DFT results

Task: estimate the TPSS result for tetragonal Ga5IrZr in P4/mmm, #123 (+2% biaxial strain in the (001) plane).
Answer: computed VBM–CBM gap 0.0 eV

Task: estimate the HSE06 result for Li2Ba2BiSb in Imma (+1% biaxial strain in the (001) plane).
Answer: computed VBM–CBM gap 0.8 eV

Q: What does PET-OMat-S (machine-learned potential) give for MnTaO4 in P2/c?
A: The volume per atom is 11 A^3/atom.

Task: estimate the r2SCAN+rVV10 result for VCr7 in I4/mmm (at 4 GPa).
Answer: density of states within about 0.2 eV of the Fermi energy 0.530 states/eV per atom

Task: estimate the HSE06+D3 result for monoclinic NbOBrI2 in C2/m, #12 (at 2 GPa).
Answer: volume per atom 27 A^3/atom

Q: What does PBEsol give for Ba2LaRuO6 in R-3 (+0.8% uniaxial strain along [1-100])?
A: The highest spin magnetic moment among all atomic sites is 1.498 Bohr magnetons, the E(ε) − E(0) is 0.025 meV per atom and the uniaxial stress σ (positive in tension) is 0.531 GPa.
Experimentally, unstrained Ba2LaRuO6 (P-1) has an ordered moment of 1.96 μB (powder, for Ru, neutron diffraction).

Q: What does PBEsol give for tetragonal ScCa2BaO4F in I4/mcm, #140 (remark: doubtful)?
A: The orientationally averaged effective hole mass (harmonic average) is 1.866 mₑ.

Task: estimate the PET-MAD-S 1.6 (machine-learned potential) result for orthorhombic Ti3TaSiC2 in Cmcm, #63.
Answer: bulk elastic modulus 189 GPa

Q: What does HSE06 give for KBe2F5 in C2 (+1% uniaxial strain along [001])?
A: The computed VBM–CBM gap is 9.5 eV.

Q: What does mBEEF give for tetragonal Mo2B in I4/mcm, #140 (+3% biaxial strain in the (100) plane)?
A: The density of states within about 0.2 eV of the Fermi energy is 0.614 states/eV per atom.

Task: estimate the MACE-MPA-0 (machine-learned potential) result for rhombohedral Zn6CdTe7 in R3m, #160.
Answer: Hill shear modulus 18.54 GPa, Hill Young's modulus EH 48.75 GPa, elastic stiffness c11 73.41 GPa, elastic stiffness c12 30.99 GPa, elastic stiffness c13 26.05 GPa and elastic stiffness c33 80.91 GPa

Q: What does PBEsol give for orthorhombic NiNb3W2 in Pmmm, #47?
A: The volume per atom is 16 A^3/atom.